First-principles data

AlLa2Si [Pmc21] / r²SCAN / mean atomic volume 28 Å³/atom
ZnMgS2 [P3m1], (11-20) slab, 3.9 Å thick film / GGA-PBEsol / ionization energy 6.5 eV
BiSnTi4N2 [P-6m2] / MACE-MPA-0 (machine-learned potential) / enthalpy of formation -1.0 eV per atom
stannite-type CdCu2GeTe4, Pb_Cd, substitution level 1/5 / r²SCAN / unit-cell edge length a 6.235 Å / unit-cell parameter c 11.98 Å / average bond length at the dopant site (4 nearest neighbors) 3.084 Å / change in average atomic volume 1.598 %
rhombohedral Bi, Cd_Bi, substitution level 1/32 / r²SCAN (remark: doubtful) / substitutional energy 0.8 eV
Bi2Ca2RbCs [P4mm], neutral Bi_i, 24 atoms/cell / HSE (remark: doubtful) / calculated largest spacing between adjacent energy levels near the Fermi level 0.443 eV
MnGa12 [Im-3], (001) surface, 7.5 Å film / GGA-PBEsol (remark: doubtful) / electronic density of states near the Fermi level (within about 0.2 eV) 0.469 states/eV per atom
monoclinic Ag2CO3, Ir_Ag, 25% Ir substitution / HSE (remark: doubtful) / net magnetic moment of the simulation cell (spin only) 0.400 μ_B / largest local magnetic moment (spin contribution) 0.292 μ_B
Ni20Fe3B6 [Fm-3m], neutral V_B, 29-atom supercell, referenced to the pure elements / r²SCAN / energy of formation 1.8 eV
SnGe2Si5 [P3m1], P_Si (site 4 of 10), substitution level 1/30 / r²SCAN / electronic density of states near the Fermi level (within about 0.4 eV) 0.137 states/eV per atom
Ca3Mg2Ga4 [C2/m] / HISS / electronic density of states near the Fermi level (within about 0.4 eV) 0.351 states/eV per atom
IrRh2Pt [R-3m], (11-20) surface, 6.8 Å film / r²SCAN / work function Φ 4.7 eV
ZnCo2ScGe2 [P-3m1] / r²SCAN / unit-cell edge length a 3.971 Å / unit-cell parameter c 6.278 Å
Pb2SeTe [Pmmn], neutral Te-on-Se antisite, 32-atom cell, from the pure elements / PET-MAD-S 1.6 (machine-learned potential) / energy of formation 0.4 eV
In3RhScMg [Pmma], Hf_Sc, substitution level 1/4 / GGA-PBEsol / electronic density of states near the Fermi level (within about 0.4 eV) 0.357 states/eV per atom
RuMo2Nb3 [Cmmm] / GAM (remark: doubtful: it includes the strain energy of another functional's geometry) / enthalpy of formation -0.2 eV per atom
Heusler GaMnCo2 [Fm-3m], Sn_Ga, substitution level 1/8 / GGA-PBEsol / electronic density of states near the Fermi level (within about 0.4 eV) 0.669 states/eV per atom / electron spin polarization in an energy window around EF 57.27 % / net magnetic moment of the simulation cell (spin only) 33.56 μ_B / largest local magnetic moment (spin contribution) 2.736 μ_B
CuAg2 [P3m1], Pt_Ag (site 6 of 6), substitution level 1/24 / r2SCAN+D3(BJ)-ATM+SOC / substitutional energy -0.4 eV
Sn4In4Cd [Cm] / GGA-PBEsol / electronic density of states near the Fermi level (within about 0.4 eV) 0.479 states/eV per atom
Sn4Cu [P4/nbm], (101) slab, 8.6 Å thick film / HSE / calculated energy band gap 0.0 eV
SnZnCa [F-43m] / GGA-PBEsol / mean atomic volume 24 Å³/atom [measured: SnZnCa (P63mc): volume = 23.86 Å³/atom (diffraction)]
SnTiSe4 [P-1], Hf_Sn, substitution level 1/4 / PET-OMat-S (machine-learned potential) (remark: doubtful: it includes the strain energy of another functional's geometry) / substitutional energy -3.1 eV
Fe3Ta2La [P4/mmm], (110) slab, 8.6 Å thick film / r²SCAN (remark: doubtful: the reference from which the result counts may be unsound) / γ_surf 1.4 J m-2
Li5HF4 [R-3m], Cl_F (site 1 of 2), substitution level 1/16 / r²SCAN / unit-cell edge length a 2.884 Å / unit-cell parameter c 35.31 Å / average bond length at the dopant site (6 nearest neighbors) 2.215 Å / change in average atomic volume 6.232 %